DFT results

When the (1 1 0) surface of MnFeGa (I4mm, no. 107) (slab thickness = 5.5 Å) is calculated with r²SCAN (remark: doubtful), the vacuum work function is 4.04 eV.

We ran HSE on Cl substituting for O in Ba2TiMoO6 (I4/mmm) (1 in 18) (remark: doubtful: the cells may differ in a second way, such as a distortion that only some of them made, so their differences needn't come from the stated change) and found that its substitution energy is 3.40 eV.

We ran GGA-PBEsol on LiO (Pnma) and found that its volume per atom is 8.1 A^3/atom. Experiment gives LiO (P63/mmc) a volume of 8.47 Å³/atom (diffraction).

We ran HSE12 on Cu2HgGeTe3S (Cm) and found that its computed energy gap is 0.64 eV.

We ran vdW-DF-cx on CaIr2SiGe (I4mm) and found that its near-Fermi-level density of states (DOS, window half-width ≈ 0.4 eV) is 0.296 states/eV per atom.

We ran DFT-LDA on a neutral Se-on-Ag antisite (next to 3 Ag, 3 Se and 1 Te) in SrAg2SeTe (P3m1) (30-atom cell) (remark: doubtful) and found that its total magnetization of the cell is 0.001 μB and its largest local magnetic moment (spin contribution) is 0.000 μB.

We ran mBEEF on a neutral Se vacancy in Pd2SnSe3 (P-3) (36-atom cell) and found that its near-Fermi-level density of states (DOS, window half-width ≈ 0.4 eV) is 0.420 states/eV per atom.

We ran GGA-PBEsol on the (11-20) surface of ordered Cd0.8Zn0.2S (R3m, no. 160) (slab thickness = 4.0 Å) and found that its specific surface energy is 0.35 J m-2.

When a neutral Cl vacancy (site 1 of 3) in KMnCl3 (P-1) (30-atom cell, from the pure elements) is calculated with HSE, the E_form is 4.27 eV.

When Ca substituting for Sr (site 2 of 2) in BaSr2Cu (R3m) (1 in 14) is calculated with r²SCAN, the near-Fermi-level density of states (DOS, window half-width ≈ 0.4 eV) is 0.995 states/eV per atom.

We ran r²SCAN+D3(BJ)-ATM+SOC on a neutral La-on-Ca antisite in CaLa2Zn (P4mm, no. 99) (32 atoms per supercell, pure elements as reference) (remark: doubtful: it includes the strain energy of another functional's geometry) and found that its E_form is -0.22 eV.

When a neutral vacant Si site (site 1 of 4) in ordered Ge0.3Si0.7 (I-4m2, no. 119) (50-site supercell, μ_Si at the Si-rich limit) is calculated with r²SCAN+rVV10, the E_form is 4.16 eV.

We ran HSE on the (0 1 0) surface of NiBi3 (Pnma, no. 62) (slab thickness = 10.2 Å) and found that its vacuum work function is 4.16 eV.

We ran mTASK on BaMoFeP2 (I-4m2) and found that its net magnetic moment μ is 0.51 μB/atom.

We ran r²SCAN+rVV10 on the (0 0 1) surface of PbVO3Cl (Pnma, no. 62) (slab thickness = 7.1 Å) and found that its conduction band minimum below the vacuum level is 5.07 eV.

We ran v2-sregTM on WVMo2Se8 (Cm) and found that its near-Fermi-level density of states (DOS, window half-width ≈ 0.4 eV) is 0.364 states/eV per atom.

We ran DFT-LDA on the (1 0 0) surface of Sc2In3 (P4/m, no. 83) (slab thickness = 17.7 Å) (remark: doubtful: it includes the strain energy of another functional's geometry) and found that its specific surface energy is 1.26 J m-2.

We ran r²SCAN on the (11-20) surface of AgMnSe2 (P-3m1, no. 164) (slab thickness = 3.8 Å) and found that its computed energy gap is 0.00 eV.

We ran GGA-PBEsol on a neutral Te vacancy (site 2 of 6) in Mg2Zn5STe6 (R3m) (42-atom cell, from the pure elements) and found that its E_form is 2.64 eV.

We ran TM on Sn incorporated on the Ge sublattice in strontium orthogermanate (Sr2GeO4) (P21/c, no. 14) (1 in every 4 substituted) (remark: doubtful: it includes the strain energy of another functional's geometry) and found that its substitution energy is 1.73 eV.

When the (1 1 0) surface of HgSnBi2 (Fm-3m, no. 225) (slab thickness = 8.1 Å) is calculated with r²SCAN (remark: doubtful), the near-Fermi-level density of states (DOS, window half-width ≈ 0.2 eV) is 0.557 states/eV per atom.

When Ga incorporated on the Co sublattice (next to 6 Co and 6 Cu) in Co2Pt3Cu3 (R3m, no. 160) (doped with 25% gallium) is calculated with GGA-PBEsol, the cell parameter a is 2.668 Å, the lattice constant c is 50.89 Å, the ⟨d⟩ from the doped site to its 12 NNs is 2.626 Å and the relative change in mean atomic volume is 1.681 %.

We ran r²SCAN on CdCuSi2P4 (I-4, no. 82) and found that its transverse sound velocity v_t of the polycrystalline aggregate is 2.871 km/s and its θ_D from the mean sound velocity is 357.1 K.

When Hf6CoIn2 (P-62m, no. 189) is calculated with PET-OMat-S (machine-learned potential), the volume per atom is 20.9 A^3/atom.